compound; symmetry; case; measured; theory; calculated band gap [eV]
WTaO4; Cmmm, No. 65; -; -; revPBE; 0.00
MoWS4; P-6m2, No. 187; -2.4% [11-20] uniaxial strain; unstrained MoWS4 (alloy, P63/mmc): band gap 1.4 eV (photoluminescence at ambient conditions); GW (G0W0@PBE); 1.17
CuPt-ordered InAlP2; R3m; -3.6% biaxial strain in the (0001) plane; In0.5Al0.5P (zincblende random alloy, F-43m): smallest direct gap 2.6 eV (film, low-temperature optical absorption); GGA-PBE; 0.92
ReW3S5Se3; P3m1, No. 156; -; -; PBE+D3(BJ); 0.00
Ni2Al3; R-3m, No. 166; +2% [0001] uniaxial strain; -; GGA-PBE; 0.00
GaIn3P4; Cm, No. 8; +0.5% [001] uniaxial strain; In0.75Ga0.25P (P63mc): band gap 1.6 eV (nanostructure, 10 K, photoluminescence assigned to band-to-band emission); HSE06@PBE; 1.28
Mo2SeTe3; P3m1, No. 156; under biaxial strain of +0.75% in the (0001) plane; -; HSE; 0.92
SnGe; P-3m1; -; -; GGA-PBE; 0.00
A15 OsNb3; Pm-3n, No. 223; -; band gap 0 eV (a metal, no gap); GGA-PBE; 0.00
MgGeO2; P4mm, No. 99; -; -; GW (G0W0@PBE); 2.58
ZrO2; P42/nmc; -3% biaxial strain in the (110) plane; unstrained ZrO2 (tetragonal, P42/nmc): band gap 5.8 eV; GW (G0W0@PBE); 5.29
orthorhombic InS; Pnnm, No. 58; under biaxial strain of -2.25% in the (001) plane; unstrained InS (β, orthorhombic, Pnnm): band gap 2.07 eV (indirect); PBE0; 2.33